Calculated properties

tetragonal RuCoPtNi (110) in #99, slab thickness = 5.6 Å by r2SCAN (remark: doubtful: it includes the strain energy of another functional's geometry) → surface energy γ 2.44 J/m^2
rhombohedral CoNiTi2O6 in #146, Fe dopant on a Co site, 1 in every 4 substituted by r2SCAN (remark: doubtful: it includes the strain energy of another functional's geometry) → substitutional energy -0.10 eV
MgCu2-type ZrFe2 by PBE → D(E) averaged from about 0.4 eV below to about 0.4 eV above EF 0.843 states/eV per atom, spin polarisation near the Fermi level -12.95 %, highest spin moment of any atom 1.793 μB; vs experiment: ordered moment = 2.11 μB (for Fe, leaving out a diffuse negative magnetisation, at 4.2 K, by polarised neutron diffraction, on a single crystal)
monoclinic ordered Ge0.4Si0.6 (001) in #12, d_slab = 10.7 Å, hydrogen termination by HSE06@PBE → calculated Eg (direct) 1.968 eV
monoclinic Na2CoGaO4 (010) in #12, slab thickness = 4.4 Å by r2SCAN+rVV10 → ionization energy 3.63 eV
NiZn, (110) film, thickness ≈ 8 Å, Hg substituted for the outermost Zn by BLYP → vacuum work function 3.51 eV
orthorhombic LiP5 (100) in #33, slab thickness = 10.5 Å by LDA → ionization energy 4.76 eV
delafossite CuInO2 (10-10), slab thickness = 4.8 Å by PBE (remark: doubtful) → separation of the film's two opposite outermost atomic planes 4.297 angstrom, shortest interatomic distance d_min 1.737 angstrom
K2S in Fm-3m, (111) surface, 8.6 Å film by HSEsol → calculated Eg (direct) 2.977 eV
monoclinic PbSnSTe in #8 by PBE → cell volume per atom 30.0 A^3/atom
monoclinic TiTaNbC3 in #6, neutral Ti monovacancy (site 2 of 2), relative to the pure elements, supercell of 24 atoms by r2SCAN (remark: doubtful: it includes the strain energy of another functional's geometry) → ΔEf 6.09 eV
trigonal TiMoS2Te2 in #156, Sb dopant on a S site (next to 3 Mo), 1 in every 8 substituted by LAK → D(E) averaged from about 0.4 eV below to about 0.4 eV above EF 0.425 states/eV per atom